Calculated properties

mBEEF predicts that Al2S2Se in I41md has a m_e* of 0.46 m0.
r2SCAN meta-GGA gives monoclinic C1 Si5 Sn2 (010) in Cm (film thickness 3.9 Å) a nearest-neighbor distance averaged over all atoms of 2.111 angstrom, a slab thickness d between the centres of the outermost atoms of 4.192 angstrom and a minimum distance between any two atoms of 1.791 angstrom.
r2SCAN meta-GGA gives trigonal Al2 In2 N3 P1 in P3m1 a ΔE_f of -0.5 eV atom⁻¹.
DFT-LDA predicts that the Va_Ag^0 defect in tetragonal Ag1 C1 Ca2 Ni1 in P4/mmm (calculated in a cell of 30 atoms) has a density of states N(E) averaged over approximately E_F ± 0.4 eV of 0.423 states/eV per atom.
r²SCAN+SOC gives orthorhombic Ge2 Hf2 Nb1 Ta1 (100) in Immm (film thickness 3.8 Å) a work function Φ of 3.9 eV.
TM gives monoclinic Cu1 Mg1 S1 Te1 in Cc (remark: doubtful: it includes the strain energy of another functional's geometry) an enthalpy of mixing ΔH_mix from the I-42d end members Cu2STe and Mg2STe of 77.46 meV/atom.
MN12-SX predicts that Al3NP2 in P3m1 has a calculated maximum bandgap in the neighbourhood of the Fermi energy of 1.222 eV and a calculated gap between the highest occupied and lowest unoccupied levels of 1.222 eV.
HSE06 hybrid DFT gives orthorhombic Al1 La1 Mg1 Ni1 (110) in Cmc2_1 (film thickness 7.9 Å) a density of states N(E) averaged over approximately E_F ± 0.2 eV of 0.506 states/eV per atom.
r2SCAN meta-GGA predicts that the N_S defect (site 4 of 5) in monoclinic Mo2 S7 Sn2 Te1 in Cm (substituted fraction x = 1/28) has an a-axis lattice constant of 12.92 angstrom, a lattice constant b of 6.971 angstrom, a cell length c of 7.515 angstrom, an avg. dopant–NN distance (2 neighbors) of 1.919 angstrom and an atomic volume change ΔΩ/Ω_0 of -0.852 %.
HSE06 hybrid DFT predicts that monoclinic Cs2 F7 Pa1 in C2/c has an average volume per atom of 19 A^3/atom. In the lab, Cs2 F7 Pa1 (C2/c) shows a volume of 18.07 Å³/atom (100 K, diffraction).
MACE-MPA-0 (machine-learned potential) gives orthorhombic Cd1 Mg4 Zn1 Zr4 in Cmmm a ΔE_f of -0.1 eV atom⁻¹.
DFT-LDA gives the Hf_Ti defect in tetragonal In5 Ti2 in P4/mbm (substituted fraction x = 1/8) (remark: doubtful: it includes the strain energy of another functional's geometry) a substitution energy of 0.0 eV.
HSE06 hybrid DFT gives orthorhombic Al1 N2 Y1 (010) in Pna2_1 (film thickness 7.0 Å) a CBM depth below vacuum of 1.6 eV.
r2SCAN meta-GGA predicts that orthorhombic Bi1 Ca1 Na3 Sb2 Sr2 (010) in Amm2 (film thickness 13.9 Å) has a calculated VBM–CBM gap of 0.7 eV.
SevenNet-l3i5 (machine-learned potential) predicts that trigonal In1 O3 Si1 in P-31m has an average volume per atom of 14 A^3/atom.
AM05 gives monoclinic Ga1 K1 Se2 in C2/c a ΔE_f of -0.9 eV atom⁻¹.
SCAN+rVV10 gives the (010) surface of ScIn2N3 in Immm (7.0 Å film) (remark: doubtful: it includes the strain energy of another functional's geometry) a surface formation energy of 1.2 J/m^2.
r²SCAN+rVV10 predicts that tetragonal Cu8 Ni1 (001) in I4/mmm (film thickness 5.3 Å) has a surface formation energy of 2.2 J/m^2.
DFT (PBEsol) predicts that monoclinic Al3 Ni7 (010) in C2/m (film thickness 7.3 Å) has a calculated VBM–CBM gap of 0.0 eV.
DFT (PBEsol) predicts that SrCa3Rh in P-1 has a B_0 of 22 GPa.
N12-SX predicts that monoclinic Ir1 P1 Te1 (001) in P2_1/c (film thickness 9.1 Å) (remark: doubtful: it includes the strain energy of another functional's geometry) has a surface formation energy of 1.2 J/m^2.
r2SCAN meta-GGA predicts that the Al_Mo^0 defect in orthorhombic Al2 Cu1 Mo1 in Cmmm (calculated in a cell of 32 atoms) has a mean radial displacement of the defect's first coordination shell (positive outward) of 0.004 angstrom and a largest displacement magnitude among host-lattice atoms of 0.113 angstrom.
HSE06 hybrid DFT predicts that the (010) surface of La3Pd2Sn4 in C2/m (9.4 Å film) has a work function Φ of 3.6 eV.
PBEsol+SOC predicts that cubic Fe1 Ga3 N4 in P-43m (remark: not the ground state) has a net magnetic moment μ of 0.6 Bohr magnetons per atom.
BLYP predicts that the Va_La^0 defect in cubic Al2 La1 Sc1 in Fm-3m (vs. pure elements, 32 atoms/cell) (remark: doubtful: it includes the strain energy of another functional's geometry) has a formation energy E_f of -0.3 eV.
PET-OMat-S (machine-learned potential) predicts that Fe5NiIr5Ga in P1 (remark: not the ground state) has a B_0 of 175 GPa.
r2SCAN meta-GGA predicts that Hf3In in P63/mmc has a calculated VBM–CBM gap of 0.0 eV.
HSE06 hybrid DFT gives FeSi-type PdAl (110) (film thickness 3.4 Å) (remark: doubtful) a density of states N(E) averaged over approximately E_F ± 0.2 eV of 0.477 states/eV per atom.
HSE06 hybrid DFT gives the (10-10) surface of SrCu3Si2 in P63/mmc (7.0 Å film) a calculated VBM–CBM gap of 0.0 eV.
r2SCAN meta-GGA gives monoclinic Bi1 Ca2 O6 Sc1 (010) in P2_1/c (film thickness 11.5 Å) a calculated minimum direct energy gap of 1.623 eV.
mBEEF gives a neutral Sc vacancy (next to 7 Al, 1 In and 6 Sc) in Sc6InAl5 in Immm (24-atom cell) a density of states N(E) averaged over approximately E_F ± 0.4 eV of 0.561 states/eV per atom.
r²SCAN+D3(BJ) predicts that the Ag_i^0 defect in triclinic Ag3 Cs1 F6 in P1 (vs. pure elements, 30 atoms/cell) (remark: doubtful: it includes the strain energy of another functional's geometry) has a formation energy E_f of -0.3 eV.